DFT results

In2Sb2TeS3Se2 (Pm, #6) by SCAN+rVV10 => atomic volume 28.2 Å^3/atom
Ag2In4Ni2BiSb3 (C2) by MACE-MPA-0 (machine-learned potential) => atomic volume 22.3 Å^3/atom
VCrPt4 (Pmmm, #47), under uniaxial strain of -3% in the [010] direction by DFT (PBEsol) => atomic volume 13.9 Å^3/atom
alpha-TiAu by PET-OMat-S (machine-learned potential) => atomic volume 17.1 Å^3/atom [measured: TiAu (Pm-3m): volume 17.23 Å³/atom (diffraction)]
SrIrCoB2 (I-4m2, #119) by MACE-MPA-0 (machine-learned potential) => atomic volume 15.4 Å^3/atom
Ru2CoCu (R-3m, #166) by PET-OMat-S (machine-learned potential) => atomic volume 12.7 Å^3/atom
Pd6FeCoAg4 (I4/mmm, #139) by DFT (r2SCAN) (remark: not the ground state) => atomic volume 15.2 Å^3/atom
kusachiite (Bi2CuO4) by hybrid DFT (HSE06) (remark: not the ground state) => atomic volume 15.3 Å^3/atom [measured: volume 14.96 Å³/atom (2 K, diffraction)]
ordered GaP0.25Sb0.75 (Amm2, #38) by DFT (r2SCAN) => atomic volume 26.6 Å^3/atom
rock-salt AlN, biaxial ε∥ = -3.6%, (001) plane by PET-OMat-S (machine-learned potential) => atomic volume 8.1 Å^3/atom [measured: unstrained AlN (P63mc): volume 10.43 Å³/atom (diffraction)]
Hg4SSe3 (P3m1) by r²SCAN+D3(BJ) => atomic volume 28.2 Å^3/atom
Si (Ia-3, #206), at a pressure of 8 GPa by PET-OMAD-S (machine-learned potential) => atomic volume 16.6 Å^3/atom [measured: Si (Ia-3) at ambient pressure: volume 18.26 Å³/atom (diffraction)]
C54 TiGe2 (Fddd, #70), biaxial ε∥ = -0.5%, (001) plane by hybrid DFT (HSE06) => atomic volume 15.6 Å^3/atom [measured: unstrained TiGe2 (Fddd): volume 15.97 Å³/atom (diffraction)]
MgHg2Te3 (I-4m2, #119) by SOGGA => atomic volume 33.8 Å^3/atom
MgAg2PbS4 (P-42m, #111) by PET-OMAD-S (machine-learned potential) => atomic volume 24.0 Å^3/atom
Ca2ThTe3S (Amm2, #38) by DFT (PBEsol) => atomic volume 33.3 Å^3/atom